Computed values

Compound & Space group & Method & Result & lab value \\
\hline
K$_4$Ag$_2$O & I4/mmm & r²SCAN+rVV10 & mass per unit volume 2.80 g/cc; energy relative to competing phases 143 meV atom⁻¹; atomization energy per atom 2.22 eV atom⁻¹ & - \\
TlTaO$_2$I$_2$ & P4/mmm & r²SCAN+rVV10 & theoretical energy gap 2.0 eV & - \\
Zr$_2$S & P6$_3$/mmc & r²SCAN+rVV10 & magnetic moment 0.0 Bohr magnetons per atom & - \\
Be$_3$SiAs$_2$Se$_2$ & P-4m2 & r²SCAN & mass per unit volume 4.16 g/cc; atomization energy per atom 3.96 eV atom⁻¹ & - \\
SnPoF$_6$ & Fm-3m & r²SCAN & average volume per atom 23 A^3/atom & - \\
NaCl-type CsF & - & DD-r²SCANH with spin-orbit coupling & theoretical energy gap 10.2 eV & band gap = 9.9 eV \\
Cd$_5$Te$_4$Cl$_2$ & P4$_2$/nmc & r²SCAN+rVV10 & highest hole effective mass in any crystal direction 11.72 m_0; VB1–VB2 splitting at the VBM 0.00 eV; smallest vertical gap to the next band up among states near the conduction band edge 0.26 eV; closest approach in energy of the top valence band to the next lower band around the VBM 0.00 eV; absolute CBM offset between spin channels 0.00 eV; splitting between the spin-up and spin-down valence band maxima 0.00 eV & - \\
Mo$_2$CF$_2$ & P-3m1 & vdW-DF-cx & formation energy from the elements -1.1 eV atom⁻¹ & - \\
marcasite-type FeP$_2$ & - & r²SCAN & average volume per atom 13 A^3/atom & - \\
BiGaO3 & Cm & r²SCAN & magnetic moment 0.0 Bohr magnetons per atom & - \\
LiRhAl$_2$ & Fm-3m & r²SCAN & phonon-limited resistivity at 300 K along the most conductive direction (r2SCAN) 8.71 μΩ·cm; resistivity ratio of the least conductive to the most conductive direction at the r2SCAN level 1; r2SCAN electron-phonon resistivity at 77 K in the Ziman approximation 1.16 μΩ·cm; r2SCAN phonon-limited TCR at 300 K 0.384 % per K; electron transport lifetime τ$_{tr}$ at 300 K (Drude model, r2SCAN) 10.4 fs; ħω_p (r²SCAN) 7.35 eV & - \\
Zr3Ge & Pm-3n & isotropic Eliashberg theory in PBEsol & superconducting critical temperature T$_c$ from the isotropic Eliashberg equations 11.3 K & Zr3Ge (tP32 (Ti3P), P42/n): superconducting temperature = 0.4 K \\
Ca4PtN3 & Amm2 & r²SCAN+rVV10 & average volume per atom 20 A^3/atom & - \\
CdAs$_2$ & I4$_1$22 & r²SCAN+D4 & formation energy from the elements -0.1 eV atom⁻¹ & formation enthalpy = -17.5 kJ/mol (tetragonal, 298 K) \\
Tl$_3$TaS$_4$ & I-43m & HSE06 & theoretical energy gap 3.2 eV & band gap = 2.6 eV \\
Sc$_2$Hf$_3$Ti$_7$N$_{12}$ & P-3m1 & r²SCAN, from the optical spectrum & Drude plasma frequency 5.22 eV & - \\